Simulation summary

According to HSE06, RbSb2F7 (P21/m) has a calculated energy gap of 6.0 eV. According to HSE06, mercurous molybdate (I222) has a calculated energy gap of 2.6 eV. According to HSE06, Na3Sm2(BO3)3 (Ima2) (remark: 4f levels left out) has a calculated energy gap of 5.6 eV. According to DD-r²SCANH with spin-orbit coupling, Sr2SiS4 (P2_1) has a calculated energy gap of 4.9 eV. Experimentally, Sr2SiS4 (monoclinic P21/m) has a band gap of 4.35 eV (powder, diffuse reflectance). According to r²SCAN, HgF2 (Fm-3m) has a calculated energy gap of 1.5 eV. According to GW (G0W0 from r²SCAN), RbB5C (P4/nmm) has a calculated energy gap of 2.1 eV. According to G0W0 with spin-orbit coupling, double perovskite tricalcium tungstate has a calculated energy gap of 5.2 eV. Experiment gives Ca3WO6 (P21/c) a band gap of 3.6 eV (powder, diffuse reflectance). At the optB86b-vdW level, Na2Ca2N (P-3m1) shows a calculated energy gap of 0.0 eV. At the r²SCAN+rVV10 level, Na3Sn2Bi (P4/mmm) shows a calculated energy gap of 0.0 eV. At the r²SCAN+rVV10 level, SnAsBr (P-3m1) shows a calculated energy gap of 1.1 eV. According to HSE06, CsAg3Te2 (C2/m) has a calculated energy gap of 1.1 eV. According to r²SCAN, titanite-type CaTiGeO5 (P2_1/c) has a calculated energy gap of 3.4 eV. At the HSE06 level, half-Heusler TiRhSb shows a calculated energy gap of 1.5 eV. At the HSE06 level, LiYbCl3 (Cmcm) shows a calculated energy gap of 3.5 eV. At the HSE06 level, PbTeCl4 (I4/m) shows a calculated energy gap of 2.0 eV. At the r²SCAN level, rhombohedral NaAsF6 (R-3) shows a calculated energy gap of 6.7 eV.